Calculations on LuRe2Si2 (lutetium rhenium silicide) [I4/mmm] with r2SCAN, from the optical spectrum yield a Drude plasma frequency of 5.26 eV. Calculations on CsLuF4 (cesium lutetium fluoride) [P4/nmm] with r2SCAN, of the electrons alone, at long wavelengths yield a real part of the refractive index of 1.473 and a birefringence of 0.011. With r²SCAN, we obtain for CsNaHfF6 [F-43m] a static dielectric constant ε0 of 5.2. Calculations on MgGaCl3 (magnesium gallium chloride) [R3c] with r2SCAN, of the electrons alone, at long wavelengths yield a birefringence of 0.024 and a real part of the refractive index of 1.914. Calculations on ZnN2H4Te [P21] with r2SCAN+rVV10 yield a magnetic moment per atom of 0.00 Bohr magnetons per atom. With PBE, from the optical spectrum, we obtain for LiThCu4 intermetallic [F-43m] (wavelength: 633, thickness: 10) a Drude plasma frequency of 3.75 eV. With r²SCAN, we obtain for NiPdSi2 (nickel palladium silicide) [Pmc21] a ΔHf of -0.48 eV atom⁻¹. With r²SCAN, we obtain for PaPt5 intermetallic [F-43m] a ΔHf of -0.81 eV atom⁻¹. Calculations on HfNb2 intermetallic [I4/mmm] with r²SCAN yield a density ρ of 10.38 g/cc, a cohesive energy (E_coh) of 6.37 eV atom⁻¹ and a DOS at the Fermi level of 1.331 per eV per atom. With r2SCAN+rVV10, we obtain for Li2PtGa2 intermetallic [R-3m] a solar-weighted absorptance of a planar surface of 33 %. Calculations on LuPb3 intermetallic [Pm-3m] with r²SCAN yield a mean atomic volume of 28.1 A^3/atom. With r²SCAN, we obtain for Hg2NaO2Br [P6222] a ΔHf of -0.91 eV atom⁻¹. Calculations on antiferroelectric NaCN with HSE06 (remark: without LO-TO splitting) yield a highest optical phonon frequency at Γ of 2193 cm-1. Calculations on CsF5 (cesium fluoride) [Imm2] with r²SCAN yield a ΔHf of -1.05 eV atom⁻¹. Calculations on Zr8P7 (zirconium phosphide) [Fm-3m] (compare: mixture) with GGA-PBEsol yield a GGA-PBEsol atomic volume of 18.75 A^3/atom and an E_form at the PBEsol level of -1.347 eV atom⁻¹. Calculations on LiAlSnS4 (lithium aluminum tin sulfide) [I-4] with DD-r2SCANH with spin-orbit coupling yield a theoretical VBM–CBM gap of 4.38 eV. Calculations on SiH [Pnma] with HSE06 yield a theoretical direct band gap of 2.09 eV. In experiments on KIO2F2 (Pca21), the formation enthalpy is -876.5 kJ/mol (298 K, solution calorimetry). Calculations on KIO2F2 [P-4] with r²SCAN yield a ΔHf of -1.54 eV atom⁻¹. Calculations on KCuThTeS2 [Cmcm] (gap: HSE06, wavelength: 589, thickness: 500) with r2SCAN with independent particles and HSE06's gap, at long wavelengths yield a n(0) (IPA) of 2.38 and a static birefringence Δn (IPA) of 0.297. Calculations on In2BaPo4 [I422] with HSE06 yield a theoretical VBM–CBM gap of 0.77 eV. Calculations on Hg2Zn2S3O12 [C2/c] with r²SCAN yield a ΔHf of -1.34 eV atom⁻¹. With r²SCAN, we obtain for ThHfTiO6 (thorium hafnium titanium oxide) [Cm] a magnetic moment per atom of 0.00 Bohr magnetons per atom. Calculations on Bi2I5Cl [Cm] with r2SCAN+rVV10 yield a magnetic moment per atom of 0.00 Bohr magnetons per atom. With anisotropic Eliashberg theory in PBEsol, we obtain for PdSeS [P213] a Tc (aniso. Eliashberg) of 9.6 K.